Simulation summary

Experimentally, LiBF4 (P3121) has a formation enthalpy of -1839 kJ/mol (298 K, reaction calorimetry). According to r²SCAN+rVV10, LiBF4 (I-42m) has a ΔEf of -3.2 eV atom⁻¹.